First-principles data

RbLaSSe [R3m, No. 160] by DFT (r2SCAN) → atomic volume 32.6 Å3/atom
Ba2PbF6 [Immm] by r2SCAN+SOC → atomic volume 18.9 Å3/atom
BaZn4La [F-43m, No. 216] by hybrid DFT (HSE06) → atomic volume 23.6 Å3/atom
YV2Ga2 [I4/mmm, No. 139], at 5 GPa by HISS → atomic volume 16.6 Å3/atom
Lu2HfC2 [Immm, No. 71] by DFT (r2SCAN) → atomic volume 16.7 Å3/atom
ordered Zr0.5Ti0.5V2Mo3 [C2/m, No. 12] by SevenNet-0 (machine-learned potential) → atomic volume 15.5 Å3/atom
NaAg3ZrSe4 [P-43m], -2% biaxial strain in the (111) plane by DFT (r2SCAN) → atomic volume 27.6 Å3/atom
ordered Cd0.5Zn0.5S0.5Se0.5 [P-6m2, No. 187] by r2SCAN+rVV10 → atomic volume 19.5 Å3/atom
Ti4ZnInN2 [P-6m2, No. 187] by DFT (LDA) → atomic volume 13.1 Å3/atom
Al5N2As2Sb [R3m, No. 160] by PET-OMAD-S (machine-learned potential) → atomic volume 18.1 Å3/atom
ordered Zr0.5Ti2.5Sn [I4/mmm, No. 139] by HISS → atomic volume 18.6 Å3/atom
HfSSe [P3m1, No. 156], at 4 GPa by optB88-vdW → atomic volume 21.7 Å3/atom
defect chalcopyrite CdIn2Te4, at 3 GPa by DFT (r2SCAN) → atomic volume 33.2 Å3/atom [experiment: CdIn2Te4 (I-4) at ambient pressure: volume = 34.10 Å³/atom (diffraction)]
B4AsSb3 [R3m, No. 160] by hybrid DFT (HSE06) → atomic volume 16.8 Å3/atom
AgCuAl2Se4 [I-42m, No. 121] by DFT (r2SCAN) → atomic volume 23.0 Å3/atom
Cu2O [Pn-3m] by PET-OMAD-S (machine-learned potential) → atomic volume 12.6 Å3/atom [experiment: volume = 12.96 Å³/atom (diffraction)]
MgZn5CdSe7 [Cm, No. 8] by DFT (r2SCAN) → atomic volume 24.0 Å3/atom
Na3As-type Na3P by TM → atomic volume 22.5 Å3/atom [experiment: volume = 23.32 Å³/atom (165 K, diffraction)]
Y3Sb2Te [P-3m1, No. 164] by PET-OMat-S (machine-learned potential) → atomic volume 29.8 Å3/atom
ZnGa2SiAs4 [I-42m], -1% biaxial strain in the (100) plane by DFT (PBEsol) → atomic volume 21.7 Å3/atom
K3AuC4N4 [R3c] by PET-OMat-S (machine-learned potential) → atomic volume 20.9 Å3/atom
SrLaZn2Si2 [C2/m, No. 12] by DFT (r2SCAN) → atomic volume 23.2 Å3/atom
Mg2TiRh4In [P4/mmm, No. 123] by PET-OMat-S (machine-learned potential) → atomic volume 15.4 Å3/atom
Ag2CuGeS4 [I-4, No. 82] by DFT (LDA) → atomic volume 19.6 Å3/atom